r2SCAN+rVV10 run on Ir1 La2 Si3 (C222_1) finished: ΔH_f = -0.94 eV atom⁻¹
r2SCAN meta-GGA run on Al9 Ba6 Zn1 (P3m1) finished: ΔH_f = -0.29 eV atom⁻¹
r2SCAN meta-GGA run on SrHfAsN (P4/nmm) finished: theoretical density = 6.68 g/cm3, energy above the convex hull of competing phases = 63 meV atom⁻¹, energy of cohesion = 5.52 eV atom⁻¹
r2SCAN meta-GGA run on N3 Sc1 Zr2 (P6_3mc) finished: V/N = 11.8 Å3/atom
DD-RSH-CAM with spin-orbit coupling run on Ga1 Li1 O2 (Pnma) finished: computed E_g^dir − E_g (DD-RSH-CAM) = 0.04 eV
r2SCAN+U run on Sr2GaCrO6 (Fm-3m) finished: V/N = 11.3 Å3/atom
r2SCAN+rVV10 run on B8 C8 Nd7 S2 Se1 Te2 (P1) finished: G-modulus = 74 GPa, Young's modulus = 180 GPa
r2SCAN+D4 run on Sb1 Te2 (C2/m) finished: theoretical density = 6.20 g/cm3, DOS at the Fermi level = 0.08 per eV per atom
r2SCAN meta-GGA run on Fe3Al4N5 (C222) finished: largest local moment = 2.86 μB, μ_0M = 0.00 T, Fermi-level spin polarization magnitude = 0.00 %, energy change from FM to the most stable non-FM ordering = -17 meV per magnetic atom
r2SCAN meta-GGA run on Os1 Sc2 (I4/mmm) finished: G-modulus = 45 GPa, Young's modulus = 115 GPa
r2SCANh run on Ag32 Bi1 N15 O16 S8 (P1) finished: computed smallest valence-to-conduction band separation at the same k-point = 1.33 eV, theoretical density = 6.50 g/cm3
r2SCAN+rVV10 run on ordered GaGe0.5Si0.5Se (R-3m) finished: ΔH_f = -0.44 eV atom⁻¹
HSE06 hybrid DFT run on Ge1 Te2 (P-3m1) finished: computed VBM–CBM gap = 0.00 eV [experiment: Ge1 Te2 (cubic): optical gap = 0.7 eV (film, annealed at 200 °C, crystallised, some Te-Te bonds, Tauc plot)]
r2SCAN+rVV10 run on Ra2RuH6 (Fm-3m) finished: V/N = 15.3 Å3/atom
r2SCAN+rVV10 run on In1 Na3 Sb2 (Ibam) finished: V/N = 29.4 Å3/atom [experiment: In1 Na3 Sb2 (P21/c): volume = 28.38 Å³/atom (diffraction)]
the study of doping limits (r2SCAN, against HSE06's band edges) run on C2 Li2 (Immm) finished: p-type pinning energy relative to the VBM = 3.50 eV, n-type doping limit below the conduction band minimum = -0.79 eV